Calculated properties

RbSmSe2 [R-3m] (carriers: both) was studied in a thermal average over PBEsol's bands (fitted to HSE06's), where its electron conductivity mass m*c from the HSE06 band structure equals 0.533 m₀ and its hole conductivity effective mass (HSE06 bands) equals 0.734 m₀. CaGaCl3 [R3c] was studied in DFT (r2SCAN), where its volumetric mass density equals 2.46 g/cm3, its formation energy ΔEcp relative to the most competing phases equals 93 meV atom⁻¹ and its E_coh equals 3.68 eV/atom. Within hybrid DFT (HSE06), Cs3Na2TaO5 [P-1] is found to have a computed bandgap energy of 4.16 eV. Mg2Zn2Nb2O9 [P-3c1] (no spin) was studied in r²SCAN+rVV10, where its computed bandgap energy equals 3.65 eV. Within r²SCAN+rVV10 with independent particles and r²SCAN+rVV10's gap, where absorption reaches 1 per μm, rutile SnO2 [P42/mnm] is found to have a threshold energy hν for an absorption coefficient of 1 per micron of 2.62 eV. MgAlTe2I [P3m1] was studied in r²SCAN+rVV10, where its volume equals 31.9 Å³ per atom. Within r²SCAN+rVV10, from the Fermi surface, Hf3Zr9O4 [R32] is found to have a mean plasma energy ħω_p of 1.67 eV. Experimentally, PbClF (matlockite, P4/nmm) has a density of 7.12 g/cm³ (microbalance). Within r²SCAN+rVV10, PbClF [P-62m] is found to have a volumetric mass density of 7.41 g/cm3, a formation energy ΔEcp relative to the most competing phases of 97 meV atom⁻¹ and an E_coh of 3.76 eV/atom. Within DFT (r2SCAN), Al(SeO3)F [P3] is found to have a volume of 15.7 Å³ per atom. LaYb3Pd4 [Im-3m] was studied in DFT (r2SCAN) (remark: the magnetic order is undecided), where its net magnetization equals 0.09 Bohr magnetons per atom. Sc2WO6 [P42/mnm] was studied in DFT (r2SCAN), where its volume equals 11.7 Å³ per atom. Within r²SCAN+rVV10, BiSBr [Pnma] is found to have a computed Kane energy at the minimum direct band gap of 0.02 eV and a computed absorption onset offset E_onset − Eg of 0.12 eV. Within DFT (r2SCAN), half-Heusler MgNiBi is found to have a ΔHf of -0.21 eV/atom. Measurements on AgTaS3 (Cmcm) find a volume of 18.39 Å³/atom (diffraction). Within vdW-DF3-opt2, AgTaS3 [Cmcm] is found to have a volume of 18.4 Å³ per atom. LiPt6Sb [Fm-3m] was studied in DFT (r2SCAN), where its net magnetization equals 0.00 Bohr magnetons per atom. NaCaScF6 [P3] (compare: mixture) was studied in LDA against the same mixture, where its LDA energy relative to the mixture of competing phases equals -8 meV atom⁻¹.